Simulation summary

At the SOGGA11 level, ordered Cs1.5K0.5AuP (Pm) (remark: doubtful) shows a mean electronic dielectric constant ε∞ of 6.389 and a n_avg (long-wavelength limit, mean over directions) of 2.528.

At the Tersoff (force field) level, GaN (P42/mnm) (P = 8 GPa) shows a cell volume per atom of 12 Å³/atom. In experiments on GaN (P63mc) at ambient pressure, the volume is 11.52 Å³/atom (diffraction).

According to PBEsol, Ca2PdO4 (Cmmm) has a lowest zone-center optical phonon frequency (negative if imaginary) of 128.7 cm⁻¹, a mean electronic dielectric constant ε∞ of 4.848 and a n_avg (long-wavelength limit, mean over directions) of 2.202.

According to HSE03, HfZrV2Sn2 (Cmcm) (remark: doubtful: the cell and its end members may not have kept one structure) has a mixing enthalpy with respect to I4/mmm HfVSn and I4/mmm ZrVSn of -0.406 meV atom⁻¹.